compound  space group  system  theory  remark  result  lab value
Mg3Pb5S7Se  Cm, #8  -  HSE06  -  theoretical widest gap near the Fermi level 0.457 eV; theoretical gap between filled and empty levels 0.457 eV  -
magnesium selenide  P42/mnm, #136  Bi_Se center, substituted fraction x = 1/16  HISS  -  theoretical widest gap near the Fermi level 1.552 eV; theoretical gap between filled and empty levels 1.552 eV; net spin moment of the cell 1 μB; largest spin moment on one atom 0.347 μB  undoped MgSe (zinc blende, F-43m): band gap = 4.05 eV (300 K)
stibnite diantimony trisulfide  -  Pd_Sb center (5-fold site), substituted fraction x = 1/16  r2SCAN50  -  theoretical widest gap near the Fermi level 3.268 eV; theoretical gap between filled and empty levels 3.268 eV; net spin moment of the cell 1 μB; largest spin moment on one atom 0.412 μB  undoped Sb2S3 (orthorhombic, Pnma): band gap = 1.7 eV (300 K)
Cd3ZnS3Se  Amm2  neutral S-on-Se antisite, 32-atom cell  r2SCAN  -  theoretical widest gap near the Fermi level 1.362 eV; theoretical gap between filled and empty levels 1.362 eV  -
Cd2MgO8Zn5  Pm, #6  neutral V_Zn center (site 3 of 5), calculated in a cell of 32 atoms  HSE06  -  theoretical widest gap near the Fermi level 0.718 eV; theoretical gap between filled and empty levels 0.596 eV; net spin moment of the cell 2 μB; largest spin moment on one atom 0.574 μB  -
Hf3La2O9  I23, #197  In_Hf center, substituted fraction x = 1/6  LDA  -  theoretical widest gap near the Fermi level 2.742 eV; theoretical gap between filled and empty levels 0.064 eV  -
In2N4ScY  P4mm, #99  Hg_In center (site 1 of 2), substituted fraction x = 1/8  r2SCAN  doubtful: the moment doesn't fit the electron count, so bands are partly filled on this k-mesh  theoretical widest gap near the Fermi level 0.342 eV; theoretical gap between filled and empty levels 0.000 eV  -
KBOC  R3m, #160  -  HSE06  -  theoretical widest gap near the Fermi level 6.927 eV; theoretical gap between filled and empty levels 6.927 eV  -
Cs2Sr2PAs  P4mm  neutral Sr vacancy, 24-atom cell  r2SCAN  -  theoretical widest gap near the Fermi level 1.336 eV; theoretical gap between filled and empty levels 0.000 eV  -
BeCl4Cu2  I-42m, #121  -  HSE06  -  theoretical widest gap near the Fermi level 4.041 eV; theoretical gap between filled and empty levels 4.041 eV  -
BrClSn  Pnma, #62  neutral Br_Cl center, calculated in a cell of 24 atoms  DD-r2SCANH  -  theoretical widest gap near the Fermi level 3.922 eV; theoretical gap between filled and empty levels 3.922 eV  -
H4PtSr2  I4/mmm, #139  Rh_Pt center, substituted fraction x = 1/5  r2SCAN+rVV10  -  theoretical widest gap near the Fermi level 0.512 eV; theoretical gap between filled and empty levels 0.000 eV  -
ramsdellite titanium(IV) oxide  Pnma, #62  Zn_Ti center, substituted fraction x = 1/8  DD-RSH-CAM  -  theoretical widest gap near the Fermi level 3.165 eV; theoretical gap between filled and empty levels 3.165 eV; net spin moment of the cell 2 μB; largest spin moment on one atom 0.753 μB  TiO2 (TiO2(B)): band gap = 3.0 eV (n-type)
GeO8Si2Zn2  P-1, #2  neutral V_O center (site 4 of 4), calculated in a cell of 26 atoms  HSE06@PBE  -  theoretical widest gap near the Fermi level 3.186 eV; theoretical gap between filled and empty levels 3.186 eV  -
AgF5Mg2  Cmcm, #63  -  HSEsol  -  theoretical widest gap near the Fermi level 4.145 eV; theoretical gap between filled and empty levels 4.145 eV  -
Ge3Si  Pm, #6  neutral V_Si center (site 4 of 4), calculated in a cell of 64 atoms  r2SCAN  -  theoretical widest gap near the Fermi level 0.205 eV; theoretical gap between filled and empty levels 0.000 eV  -
iron trichloride  P1, #1  -  HSE06+D3(BJ)  -  theoretical widest gap near the Fermi level 3.106 eV; theoretical gap between filled and empty levels 3.106 eV; largest spin moment on one atom 3.972 μB  FeCl3 (R-3): ordered moment = 4.3 μB (for Fe, at 4.2 K, by neutron diffraction)
N2Si  Pa-3, #205  B_N center, substituted fraction x = 1/16  AM05  doubtful: the moment doesn't fit the electron count, so bands are partly filled on this k-mesh  theoretical widest gap near the Fermi level 2.746 eV; theoretical gap between filled and empty levels 0.000 eV  -
wurtzite gallium monophosphide  P63mc, #186  Bi_Ga center, Bi doping level: 12.5%  TM  -  theoretical widest gap near the Fermi level 0.282 eV; theoretical gap between filled and empty levels 0.282 eV  GaP (P63mc): band gap = 2.19 eV (nanostructure, film, 10 K, photoluminescence excitation)
bismuth sulphide  P-1, #2  neutral V_S center (5-fold site), calculated in a cell of 30 atoms  DD-r2SCANH  -  theoretical widest gap near the Fermi level 0.752 eV; theoretical gap between filled and empty levels 0.752 eV  undoped Bi2S3 (orthorhombic, Pnma): band gap = 1.3 eV
Ga2AlSb3  Cm  Si substituting for Al (site 2 of 2), 16.7% Si  mBJ  -  theoretical widest gap near the Fermi level 0.840 eV; theoretical gap between filled and empty levels 0.000 eV  -
Ba3O4Zn  R-3c, #167  neutral V_Ba center, calculated in a cell of 32 atoms  HSE06  -  theoretical widest gap near the Fermi level 2.841 eV; theoretical gap between filled and empty levels 0.778 eV; net spin moment of the cell 2 μB; largest spin moment on one atom 0.615 μB  -
CaZn7O8  P3m1  Hg substituting for Zn (site 3 of 3), 14.3% Hg  mBJ  -  theoretical widest gap near the Fermi level 1.988 eV; theoretical gap between filled and empty levels 1.988 eV  -
LiNbO3-type nickel titanium trioxide  -  -  r2SCAN+rVV10  not the ground state  theoretical widest gap near the Fermi level 1.972 eV; theoretical gap between filled and empty levels 1.972 eV  -